First-principles data

- Al5GaP6 (space group P31m): PET-MAD-S 1.6 (machine-learned potential) atomic volume 20.5 Å3/atom
- hexagonal BaMnS3 (space group P63/mmc), non-spin-polarized: PBE (remark: doubtful) total energy relative to the ferromagnetically initialized calculation 814.6 meV per Mn atom
- orthorhombic BaCoSO (space group Cmcm): LDA electronic density of states near the Fermi level (within about 0.2 eV) 0.702 states/eV per atom, degree of spin polarisation around EF -44.59 %, largest on-site spin moment 2.008 μB; vs experiment: ordered moment = 3.017 μB (orthorhombic, BaZnSO type, single crystal, for Co, 100 K, neutron Laue diffraction refinement)
- orthorhombic MgHfNb2 (space group Pmm2), pressurized to 8 GPa: PBE electronic density of states near the Fermi level (within about 0.2 eV) 1.021 states/eV per atom